Calculations on Ba2Cu3O5 (space group Cmmm) with MACE-MPA-0 (machine-learned potential) yield an average volume per atom of 15.5 Å^3/atom.

Calculations on KAuI4 (space group P21/c) with HSE06 hybrid DFT yield an average volume per atom of 43.0 Å^3/atom. As measured, it has a volume of 38.89 Å³/atom (diffraction).

Calculations on Nb3W3Mo2 intermetallic (space group Immm) with PET-OMat-S (machine-learned potential) yield an average volume per atom of 16.7 Å^3/atom.

Calculations on the barium lanthanum zirconium nitride BaLaZr2N5 (space group P4/mmm) with r2SCAN meta-GGA yield an average volume per atom of 16.3 Å^3/atom.

With HSE06 hybrid DFT, we obtain for ZnCu2GeS4 (space group Fmm2) an average volume per atom of 18.8 Å^3/atom.

With PET-OMat-S (machine-learned potential), we obtain for the calcium strontium iron oxide Ca2SrFeO6 (space group I4/m) an average volume per atom of 13.4 Å^3/atom.

Calculations on Zn2Se3O (space group Pn-3m) with DFT-LDA yield an average volume per atom of 17.9 Å^3/atom.

With r2SCAN meta-GGA, we obtain for MgCdZn3Te5 (space group Imm2) an average volume per atom of 30.9 Å^3/atom.

With HSE06 hybrid DFT, we obtain for gamma-WAg2O4 (space group Fd-3m) an average volume per atom of 15.0 Å^3/atom.

Calculations on Sr2Ba2SeTe3 (space group Cmmm) with r2SCAN meta-GGA yield an average volume per atom of 39.2 Å^3/atom.

With PET-OMat-S (machine-learned potential), we obtain for ScIrPtZn intermetallic (space group F-43m) an average volume per atom of 15.7 Å^3/atom.

Calculations on Cu4Zn2Si2TeSe7 (space group P1) with PET-OMAD-S (machine-learned potential) yield an average volume per atom of 21.4 Å^3/atom.

With PET-OMat-S (machine-learned potential), we obtain for Sr2MgCd3Sb2Bi2 (space group Cm) an average volume per atom of 32.3 Å^3/atom.

With vdW-DF3-opt2, we obtain for the hafnium telluride Hf3Te2 (space group I4/mmm) an average volume per atom of 24.3 Å^3/atom.

With EAM (force field), we obtain for AuAl8 intermetallic (space group I4/mmm) an average volume per atom of 16.7 Å^3/atom.

Calculations on CaMgLa4Zn6 intermetallic (space group I4/mmm) with HSE06 hybrid DFT yield an average volume per atom of 25.5 Å^3/atom.

Calculations on the strontium titanium fluoride SrTiF6 (space group R-3m) with r2SCAN+D3(BJ)-ATM yield an average volume per atom of 12.8 Å^3/atom.

With PET-MAD-S 1.6 (machine-learned potential), we obtain for the zirconium nitride Zr4N5 (space group C2/m) an average volume per atom of 13.3 Å^3/atom.

Calculations on the calcium vanadium nitride Ca3VN3 (space group Cmcm) with r2SCAN meta-GGA yield an average volume per atom of 15.8 Å^3/atom. As measured, Ca3VN3 (Cmcm) has a volume of 16.04 Å³/atom (diffraction).

Calculations on CrCs4SeS3 (space group Cm) with r2SCAN meta-GGA yield an average volume per atom of 38.0 Å^3/atom.

Calculations on the lanthanum manganese indium sulfide La3MnInS7 (space group P63) with GGA-PBEsol (remark: not the ground state) yield an average volume per atom of 22.8 Å^3/atom.

Calculations on Nb8NiPt3 intermetallic (space group C2/m) with optPBE-vdW yield an average volume per atom of 16.9 Å^3/atom.

With PBEsol+D3, we obtain for MgSrBaS2I2 (space group I4mm) an average volume per atom of 29.0 Å^3/atom.

Calculations on Y3BiC6N12 (space group R3) with r2SCAN meta-GGA yield an average volume per atom of 16.6 Å^3/atom.

With r2SCAN+rVV10, we obtain for Y3Ru2Ni intermetallic (space group P4/mmm) an average volume per atom of 19.2 Å^3/atom.

With GGA-PBEsol, we obtain for the magnesium platinum boride Mg2Pt6B (space group Fm-3m) an average volume per atom of 14.4 Å^3/atom.

With PET-MAD-S 1.6 (machine-learned potential), we obtain for VMo2 (space group Cmcm) an average volume per atom of 14.9 Å^3/atom.

Calculations on ordered Sn0.75Si0.25O2 (space group P-4m2) with HSE06 hybrid DFT yield an average volume per atom of 25.1 Å^3/atom.

Calculations on Si2Se (space group P21/m) with DFT-LDA yield an average volume per atom of 21.8 Å^3/atom.

Calculations on AlB2-type YB2 (space group P6/mmm) with GGA-PBEsol yield an average volume per atom of 11.8 Å^3/atom. Experimentally, it has a volume of 12.12 Å³/atom (diffraction).

Calculations on WRb2ClI2Br3 (space group Fmm2) with PET-MAD-S 1.6 (machine-learned potential) yield an average volume per atom of 34.3 Å^3/atom.

Calculations on Al2GaBP4 (space group P3m1) with r2SCAN meta-GGA yield an average volume per atom of 18.2 Å^3/atom.